Task: estimate the PET-OMat-S (machine-learned potential) result for Cd3SeTe2 (Imm2).
Answer: volume 34.1 Å³/atom

Task: estimate the DFT-PBE result for a 2D sheet of GeBi2Te4 (-0.8% uniaxial strain in its plane, at right angles to a shortest lattice vector).
Answer: mean distance to the nearest neighbour 3.039 Å, height between the outermost atoms 11.09 Å, shortest distance from Ge to its first shell of neighbours 3.013 Å, longest distance from Ge to its first shell of neighbours 3.020 Å and transverse strain in the plane 0.181 %

In experiments on NbP (I41md), the C11 is 350 GPa (tetragonal non-centrosymmetric, single crystal, 77 K, ultrasound pulse-echo) and the C33 is 280 GPa (tetragonal, 1.8 K, ultrasound pulse-echo with density).
Q: What does DFT-r2SCAN give for NbP (I41md)?
A: The shear modulus (Hill average) is 113.6 GPa, the Young's modulus (Hill average) is 285.3 GPa, the elastic constant C11 is 342.3 GPa, the elastic constant C12 is 152.2 GPa, the elastic constant C13 is 125.9 GPa and the elastic constant C33 is 277.1 GPa.

Task: estimate the DFT-PBE result for InCu7O4 (P2/m) (+1.5% biaxial strain in the (100) plane).
Answer: volume 14.8 Å³/atom